Calculated properties

According to WC, rhombohedral Cu2NiSr (10-10) in R-3m (3.6 Å thick film) has an E_surf of 1.7 J/m2.
According to SevenNet-l3i5+D3(BJ) (machine-learned potential), orthorhombic BrI2KSr in Cmcm has a formation energy of -2.0 eV atom⁻¹.
According to DFT (PBEsol), trigonal Ag2Pt3 (10-11) in P-3m1 (9.4 Å thick film) has an E_surf of 1.8 J/m2.
According to DFT (r2SCAN), monoclinic ordered CdS0.75Se0.25 in C2/m has a lattice parameter along the a axis of 12.93 angstrom, a unit-cell edge length b of 3.898 angstrom and a unit cell dimension c of 6.756 angstrom.
Experimentally, bulk PbS0.5Se0.5 (alloy, Fm-3m) has a band gap of 0.33 eV (300 K). At the hybrid DFT (HSE06) level, tetragonal ordered PbS0.5Se0.5 (1 1 0) in I41/amd (6.4 Å thick film) shows a calculated band gap of 0.0 eV.
According to hybrid DFT (HSE06), the (100) surface of Cd5S4Te in I-4m2 (4.2 Å film) has an average nearest-neighbor distance of 2.488 angstrom, a film thickness t from the outermost nuclear positions of 4.173 angstrom and a shortest interatomic contact of 2.453 angstrom.
According to hybrid DFT (HSE06), Rb2Na2Mg3CdBi4 in Fmm2 (remark: doubtful: it includes the strain energy of another functional's geometry) has a formation energy referenced to the P4mm phases of RbNaMg2Bi2 and RbNaCd2Bi2 of -3.465 meV/atom.
At the DFT (r2SCAN) level, monoclinic AuSb5Ti10 in C2 shows a lattice parameter along the a axis of 11.77 angstrom, a unit-cell edge length b of 10.50 angstrom and a unit cell dimension c of 5.317 angstrom.
According to DFT (r2SCAN), orthorhombic AuCu4 (0 1 0) in Immm (7.1 Å thick film) has an average nearest-neighbor distance of 2.488 angstrom, a film thickness t from the outermost nuclear positions of 5.304 angstrom and a shortest interatomic contact of 2.429 angstrom.
According to DFT (PBEsol), a neutral Ag vacancy in SrAg6F8 in R-3 (30-atom cell) has a calculated maximum gap around the Fermi energy of 0.872 eV and a calculated ε(lowest unoccupied) − ε(highest occupied) of 0.000 eV.
At the r²SCAN+rVV10 level, the point defect Va(Se) (q = 0) (site 3 of 4) in monoclinic ordered InTe0.125S0.375Se0.5 in Pm (simulation box of 32 atoms) shows a calculated maximum gap around the Fermi energy of 0.567 eV and a calculated ε(lowest unoccupied) − ε(highest occupied) of 0.567 eV.
According to DFT (PBEsol), tetragonal Cu3Sn (1 0 0) in I4/mmm (9.6 Å thick film) has an E_surf of 1.2 J/m2.
According to DFT (r2SCAN), a film with its surfaces parallel to the (110) planes of AgCuLa2 (thickness ~8 Å, Li replacing the outermost Ag atoms) has a calculated band gap of 0.0 eV.
According to DFT (r2SCAN), the (100) surface of TiFe2Co5 in I4/mmm (9.6 Å film) (remark: doubtful) has an E_surf of 2.4 J/m2.
At the MS-PBEl level, the point defect W(i) (q = 0) in orthorhombic manganese tungsten oxide (MnWO4) in Cmcm (simulation box of 36 atoms) (remark: not the ground state) shows a total spin moment ms of the cell of 30 μB and a maximum local spin moment of 4.508 μB.
According to r²SCAN+SOC, orthorhombic Ga4Y (1 0 0) in Imma (4.4 Å thick film) has an electronic DOS in a window of about ±0.2 eV centered on the Fermi energy of 0.380 states/eV per atom.